Formula, Space group, System, Method, Remark, Result, observed
MgLaPt, P31m, "neutral V_Mg defect, 27-atom cell", HSE06, -, density of states within about 0.4 eV of the Fermi level 0.606 states/eV per atom, -
Pd3Ni5, R-3m, -, GGA-PBEsol, -, energy of formation 0.1 eV per atom, -
KRhF6, R-3, -, r²SCAN, -, lattice constant a 7.410 Å; lattice constant c 7.229 Å; density 3.709 g/cm³; mean distance to the nearest neighbour 1.989 Å; shortest distance between two atoms 1.868 Å, "a = 7.406, c = 7.271 Å (single crystal, 158 K, single-crystal XRD)"
(0001)-oriented NiSnSb surface, R-3m, 14.1 Å film, r2SCAN+rVV10, -, density of states within about 0.2 eV of the Fermi level 0.541 states/eV per atom, -
Nb2Mn3Ge, R-3m, "neutral Ge_Nb defect, 24-atom cell", r²SCAN, -, density of states within about 0.4 eV of the Fermi level 0.705 states/eV per atom; spin polarisation near the Fermi level -3.08 %; largest spin moment on one atom 2.435 μB, -
RhNi5In3Sn3, Pmm2, -, HSE06, -, density of states within about 0.4 eV of the Fermi level 0.352 states/eV per atom, -
Au2CuAgGe8P8, P2, -, PET-OMAD-S (machine-learned potential), -, bulk modulus 77 GPa, -
Ca2RhAl3, R-3m, -, r²SCAN, -, lattice constant a 5.508 Å; lattice constant c 13.41 Å, -
(110)-oriented YScCu2 surface, P4/mmm, 4.7 Å film, r2SCAN+SOC, doubtful: it includes the strain energy of another functional's geometry, surface energy 1.2 J/m², -
ScRuGa, P-62m, "neutral Ga-on-Sc antisite, 27-atom cell", HSE06, -, density of states within about 0.4 eV of the Fermi level 0.362 states/eV per atom, -
MgCdZn2S4, I-42m, -, PET-OMAD-S (machine-learned potential), -, volume 21 Å³ per atom, -
(100)-oriented Ca2IrPdZn surface, Imm2, 6.2 Å film, r²SCAN, doubtful, density of states within about 0.2 eV of the Fermi level 0.607 states/eV per atom, -
Sc2Ru3Sn, P-3m1, "Ir substituting for Ru (next to 6 Sc and 2 Sn), 1 in 18", HSE06, -, density of states within about 0.4 eV of the Fermi level 0.418 states/eV per atom, -
TiNi3, C2/m, "Pt_Ni defect (site 1 of 2), 1 in 27", GGA-PBEsol, "doubtful: the average over energy may be far from the value at the Fermi level itself, and can even change the other way", density of states within about 0.4 eV of the Fermi level 0.359 states/eV per atom, -
Mn3Pt5, P2/m, "neutral V_Pt defect (site 4 of 4), 32-atom cell, Mn-rich", r²SCAN, -, defect formation energy 0.9 eV, -
zinc telluride, -, "Sc_Zn defect, 1 in 16", r²SCAN, -, lattice constant a 6.153 Å; mean distance from the doped site to its 4 nearest neighbours 2.825 Å; change in volume per atom 1.909 %, -
InGa2As3, P1, "neutral V_As defect (site 3 of 4), 36-atom cell, from the pure elements", vdW-DF3-opt2, doubtful: it includes the strain energy of another functional's geometry, defect formation energy 2.3 eV, -
CaZrSi2O7, C2, "Sb_Si defect, 1 in 6", GGA-PBEsol, -, net spin moment of the cell 1 μB; largest spin moment on one atom 0.220 μB, -
L12 YPd3, -, "neutral V_Pd defect, 32-atom cell, Pd-rich", GGA-PBEsol, -, defect formation energy 1.7 eV, -
Pb4CdSe2Te3, Cm, "P_Se defect (next to 3 Cd and 3 Pb), 1 in 6", GGA-PBEsol, -, lattice constant a 7.581 Å; lattice constant b 4.364 Å; lattice constant c 18.09 Å; mean distance from the doped site to its 6 nearest neighbours 2.843 Å; change in volume per atom -1.205 %, -
Al8P3As4Sb, Pm, "neutral Al-on-Sb antisite, 64-atom cell, from the pure elements", r²SCAN, -, defect formation energy 2.3 eV, -
(100)-oriented SrCrMn2F8 surface, Cmmm, 3.5 Å film, HSEsol, not the ground state, net moment 1.2 μB per atom, -
Y3Rh2Sn, -, "(101)-oriented film, about 10 Å thick (on the ordered crystal's own axes), with Ir for the outermost Rh", r²SCAN, -, density of states within about 0.2 eV of the Fermi level 0.597 states/eV per atom, -
(100)-oriented Y2ScAu surface, Imm2, 3.6 Å film, GGA-PBEsol, -, work function 3.0 eV, -
CaRhN, P4/mmm, -, r2SCAN+SOC, -, density of states within about 0.2 eV of the Fermi level 0.396 states/eV per atom; mean Fermi velocity 6.887 10⁵ m/s, -
Si3Ge2Sn, P1, "neutral V_Ge defect (next to 2 Ge and 2 Si), 48-atom cell, from the pure elements", WC, doubtful: it includes the strain energy of another functional's geometry, defect formation energy 0.8 eV, -
6R-tantalum disulphide, -, "Mo_Ta defect (site 1 of 2), 1 in 8", r²SCAN, "doubtful: the cells may differ in a second way, such as a distortion that only some of them made, so their differences needn't come from the stated change", density of states within about 0.4 eV of the Fermi level 0.529 states/eV per atom, -
Co7Ni2Cu, P3m1, -, PBEsol+DMFT, -, largest lasting moment of a d shell in the paramagnet 0.835 μB; largest instantaneous moment of a d shell 1.641 μB, -
Zn3AsBr2I, Pm, "neutral V_Zn defect (next to 1 As, 1 Br and 2 I), 28-atom cell, from the pure elements", r²SCAN, -, defect formation energy 2.0 eV, -
CsRbHg3Sn2S8, P1, -, optB88-vdW, -, energy of mixing from Cs2Hg3Sn2S8 and Rb2Hg3Sn2S8 in the P-1 structure 0.941 meV/atom, -
ZrZnInAl, Pmmm, "neutral In_Al defect, 32-atom cell", BEEF-vdW, -, density of states within about 0.4 eV of the Fermi level 0.282 states/eV per atom, -
Hf2TiSiGe, Pmc21, -, HISS, -, density of states within about 0.4 eV of the Fermi level 0.522 states/eV per atom; energy of mixing from Hf2TiSi2 and Hf2TiGe2 in the P4/mbm structure 0.617 meV/atom, -